Computed values

compound, space group, system, theory, remark, result, experiment
Ba3SSe2, Immm, -, HSE06, -, computed direct band gap 3.116 eV; hole effective mass (harmonic mean over directions) 0.526 m_e, -
Ba₂SnTiO₆, Fm-3m, [110] axis strained uniaxially by -1.5%, rigid-ion Morse (force field), -, ΔE vs. the undeformed cell 2.277 meV per atom; σ_uniaxial (tensile > 0) -3.671 GPa, -
In₂AlGa₂P₄As, Cm, [100] axis strained uniaxially by -2.4%, HSE06, -, longest center-to-vertex distance in the In coordination polyhedron 2.600 Å; avg. transverse strain εT 0.565 %, -
HgSbAs, C2/m, -, optB88-vdW, doubtful: it includes the strain energy of another functional's geometry, energy per atom referenced to the R3m structure -15.30 meV per atom, -
CGe₈Si₃, P3m1, -, LDA, -, N(E) within ~0.4 eV of EF 0.106 states/eV per atom, -
Fe₃Sn, P6₃/mmc, [1-100] axis strained uniaxially by -0.5%, r2SCAN, -, net spin moment 1.9 μB per atom, "unstrained Fe3Sn (P63/mmc): saturation moment per atom 1.7 μB (single crystal, 2 K, SQUID magnetometry)"
GaAlSTeSe, P1, "P1-type order, 43% pairs of dissimilar atoms", PBEsol, -, atomic volume 26 Å³/atom, -
Hf₃NbO₈, Cmmm, [001] axis strained uniaxially by +2%, r2SCAN, "doubtful: a missing or small moment may come from starting with too little spin, or none", N(E) within ~0.4 eV of EF 0.407 states/eV per atom, -
BaPtSi₃, I4mm, -3% biaxial strain parallel to (001), r2SCAN, without LO-TO splitting, highest Γ-point phonon frequency 353 1/cm, -
NiAs-type IrSn, P6₃/mmc, under 3 GPa, sX-LDA, -, N(E) within ~0.2 eV of EF 0.295 states/eV per atom; mean carrier speed at the Fermi energy 9.809 10⁵ m/s, -
RuAl2, Fddd, +1% biaxial strain in the (001) plane, HSE06, -, computed direct band gap 1.706 eV; ΔE vs. the undeformed cell 3.148 meV per atom; mean biaxial stress (tension positive) 3.620 GPa, -
Al₄ZrTi₂O₁₂, R-3, -, r2SCAN, -, atomic volume 10 Å³/atom, -
Fe₄IrGa₅, P4/mmm, -, OFR2, -, computed bandgap 0.0 eV, -
C₁₂H₁₂Br₁₂, P-1, -, HSE06, doubtful: it includes the strain energy of another functional's geometry, formation energy 0.0 eV/atom, -
Al₂B₂P₃As, P3m1, -, HSE06, -, computed bandgap 0.7 eV, -
Mn₃Co₄, I4/mmm, -, MACE-MPA-0 (machine-learned potential), -, stiffness matrix element C44 132.2 GPa; VRH Poisson's ratio 0.268; longitudinal wave velocity of the polycrystalline aggregate 5.672 km s⁻¹; vt (polycrystal) 3.191 km s⁻¹; θD from elastic constants 464.8 K, -